{"formula": "rock-salt CaO", "sg": "Fm-3m", "case": "+3% biaxial strain in the (001) plane", "xc": "r2SCAN+D3(BJ)-ATM", "average volume per atom [Å³ per atom]": 14.3, "observed": "unstrained CaO (Fm-3m): volume 13.92 Å³/atom (300 K, diffraction)"}
{"formula": "In3GaTe2Se2", "sg": "F222", "xc": "PET-OMat-S (machine-learned potential)", "average volume per atom [Å³ per atom]": 30.5}